Task: estimate the r2SCAN+rVV10 result for wurtzite cadmium telluride.
Answer: V/N 34.7 Å^3/atom
Experiment gives CdTe (F-43m) a volume of 34.01 Å³/atom (diffraction).